Calculated properties

| crystal | space group | system | measured | method | result |
|---|---|---|---|---|---|
| FeGaGe | Fddd | - | - | HSE12s | N(E) within ~0.4 eV of E_F 0.343 states/eV per atom; spin polarization near the Fermi level -13.33 %; maximum site-projected spin moment 2.792 μB |
| tetragonal BaMg2Au2 | I4/mmm | Li substitutional on Au, substituted fraction x = 1/10 | - | OFR2 | N(E) within ~0.4 eV of E_F 0.523 states/eV per atom |
| rhombohedral Rh3Te8 | R-3 | Se substitutional on Te (4-fold site), substituted fraction x = 1/24 | - | r²SCAN | N(E) within ~0.4 eV of E_F 0.322 states/eV per atom |
| tetragonal Zr5Co2Ga | I4/mcm | Li substitutional on Ga, substituted fraction x = 1/4 | - | r²SCAN | N(E) within ~0.4 eV of E_F 1.003 states/eV per atom |
| cubic SrAg5 | F-43m | neutral Ag-site vacancy (6-fold site), 24 atoms/cell | - | HSE12 | N(E) within ~0.4 eV of E_F 0.275 states/eV per atom |
| monoclinic Ti3Ta2C4 | C2/m | Pb substitutional on Ta, substituted fraction x = 1/6 | - | r²SCAN | N(E) within ~0.4 eV of E_F 0.311 states/eV per atom |
| Rb2Mo3As3 | P-6m2 | - | - | N12 | N(E) within ~0.4 eV of E_F 0.549 states/eV per atom |
| tetragonal MoIrCo2 | P4/mmm | neutral Co on the Mo site, 32 atoms/cell | - | r²SCAN+rVV10 | N(E) within ~0.4 eV of E_F 0.807 states/eV per atom; spin polarization near the Fermi level -15.85 %; total spin magnetic moment of the cell 15.62 μB; maximum site-projected spin moment 2.205 μB |
| orthorhombic NiSn4Sb5 | Fmmm | - | - | HSE06 | N(E) within ~0.4 eV of E_F 0.451 states/eV per atom |
| rhombohedral Hf6C5 | R-3m | Ti substitutional on Hf (site 2 of 3), substituted fraction x = 1/18 | - | HISS | N(E) within ~0.4 eV of E_F 0.315 states/eV per atom |
| Sn5BiSe6 | C2/m | Pb substituting for Sn (site 3 of 3), 1 in 20 | - | PBEsol | N(E) within ~0.4 eV of E_F 0.321 states/eV per atom |
| LaHf2Ir2 | I4/mmm | Pt substituting for Ir, 10% Pt | - | r²SCAN | N(E) within ~0.4 eV of E_F 0.759 states/eV per atom |
| Hf2NbTe2 | I4/mmm | neutral Te-on-Hf antisite, 25-atom cell | - | rev-vdW-DF2 | N(E) within ~0.4 eV of E_F 0.524 states/eV per atom |
| BaAg2Al | P63/mmc | In substituting for Ag, 1 in 16 | - | PBEsol | N(E) within ~0.4 eV of E_F 0.567 states/eV per atom |
| CaIn5O8 | F-43m | neutral Ca vacancy, 56-atom cell | - | HSE06 | N(E) within ~0.4 eV of E_F 0.032 states/eV per atom |
| trigonal Sr2Au3Al6 | P31m | La substitutional on Sr, substituted fraction x = 1/6 | - | AM05 | N(E) within ~0.4 eV of E_F 0.433 states/eV per atom |
| ZrMn6Ge6 | P6/mmm | - | ordered moment 2.15 μB (for Mn, 2 K, neutron powder diffraction) | r²SCAN | N(E) within ~0.4 eV of E_F 0.365 states/eV per atom; spin polarization near the Fermi level 0.68 %; maximum site-projected spin moment 2.492 μB |
| trigonal TaW3Se6Te2 | P3m1 | As substitutional on Se (site 6 of 6), substituted fraction x = 1/18 | - | r²SCAN+rVV10+SOC | N(E) within ~0.4 eV of E_F 0.308 states/eV per atom |
| hexagonal Ca2Mg6Y | P6/mmm | neutral Ca on the Mg site, 27 atoms/cell | - | HSE06 | N(E) within ~0.4 eV of E_F 0.677 states/eV per atom |
| Pd2O3 | Cmmm | neutral C interstitial, 30-atom cell | - | r²SCAN+rVV10 | N(E) within ~0.4 eV of E_F 0.397 states/eV per atom |
| tetragonal V2CuAl | P4/mmm | neutral Al on the Cu site, 32 atoms/cell | - | HSE06 | N(E) within ~0.4 eV of E_F 0.541 states/eV per atom |
| tetragonal Cu3AsS4 | I-42m | I substitutional on S, substituted fraction x = 1/16 | - | PBEsol | N(E) within ~0.4 eV of E_F 0.354 states/eV per atom |
| tetragonal VMn2Al5 | I4/mmm | - | - | LDA | N(E) within ~0.4 eV of E_F 0.571 states/eV per atom; spin polarization near the Fermi level -27.07 %; maximum site-projected spin moment 1.970 μB |
| cubic Nb6WRh | Pm-3 | Mo substitutional on W, substituted fraction x = 1/4 | - | mBEEF | N(E) within ~0.4 eV of E_F 0.965 states/eV per atom |